r2SCAN+D3(BJ)-ATM gives Ga2GeSiO7 [Cm] (remark: doubtful) a hole effective mass (harmonic mean over directions) of 2.087 m_0.
revTPSS gives NbMoAs2 [Pmm2] a theoretical bandgap of 0.00 eV.
SCAN predicts that chromium monoxide [P4_2/mmc] has a cell volume per atom of 11.5 A^3/atom.
PET-OMAD-S+D3(BJ) (machine-learned potential) gives β-antimony(III) telluride [C2/m] a cell volume per atom of 28.4 A^3/atom. As measured, Sb2Te3 (R-3m) has a volume of 31.97 Å³/atom (302 K, diffraction).
PBE+D3(BJ) predicts that Al4Se3S [Pm] (remark: doubtful) has a me* of 0.46 m_0.
revPBE predicts that yttrium niobate [P-4m2] (at 3 GPa) has a cell volume per atom of 11.9 A^3/atom. Experimentally, YNbO4 (C2/c) at ambient pressure has a volume of 12.22 Å³/atom (diffraction).
HSE06@PBE gives α-quartz silicon dioxide [P3_221] (-2% biaxial strain in the (0001) plane) a theoretical lowest direct bandgap of 8.054 eV. When unstrained SiO2 (P42/mnm) is measured, the optical gap is 8.75 eV (single crystal, 290 K, optical absorption threshold).
PBE predicts that a two-dimensional crystal of MoSSe (remark: doubtful) has an E_vac − E_CBM of 4.44 eV.